Calculated properties

Q: What does GGA-PBEsol give for Pb3Se2Te (P21/m)?
A: The calculated smallest direct gap is 0.347 eV.

Q: What does PBEsol+D3(BJ) give for InGaTe2 (R-3m)?
A: The average DOS within approximately ±0.4 eV of the Fermi level is 0.405 states/eV per atom.

Task: estimate the WC result for a sheet of Hf2ZrS3Se3 (remark: doubtful).
Answer: electron affinity 5.11 eV

Q: What does GGA-PBEsol give for a Mo-for-vanadium substitution in Li2CuVS4 (P-42m) (1-in-4 replacement)?
A: The unit cell dimension a is 5.903 angstrom, the unit-cell parameter c is 5.304 angstrom, the mean dopant–neighbour distance over the 4 closest atoms is 2.242 angstrom and the relative change in mean atomic volume is 0.558 %.

Q: What does SCAN give for Rb2CaSnCl5Br (Amm2) (remark: doubtful: it includes the strain energy of another functional's geometry)?
A: The ΔEf is -2.01 eV atom⁻¹.

Task: estimate the r²SCAN result for ScSi2NbTe8 (Cm) (remark: doubtful: it includes the strain energy of another functional's geometry).
Answer: ΔEf -0.40 eV atom⁻¹

Task: estimate the GGA-PBE result for Cd2PI(11-20) surface (P3m1) (10.9 Å thin film).
Answer: calculated electronic band gap 1.00 eV

Q: What does HSE give for CrNbO4 (I-4m2)?
A: The maximum local spin moment is 2.862 μ_B.

Q: What does LAK give for Mn substituting for Ti (site 6 of 8) in Ti4AlCN2 (P3m1) (12.5% Mn) (remark: doubtful)?
A: The average DOS within approximately ±0.4 eV of the Fermi level is 0.472 states/eV per atom.

Q: What does r²SCAN give for Zn substituting for In in chalcopyrite CuInSe2 (I-42d) (1 in 8)?
A: The ΔE_sub is 0.10 eV.

Q: What does r2SCAN+D3(BJ) give for the (11-20) surface of CdZnSSe (R3m) (12.0 Å film)?
A: The electron affinity is 3.99 eV.

Task: estimate the HSE06@PBE result for zinc-blende GaP(110) surface (9.6 Å thin film).
Answer: VBM depth below vacuum 5.76 eV
In experiments on the (110) surface of GaP (F-43m), the ionisation energy is 5.95 eV ((110) face).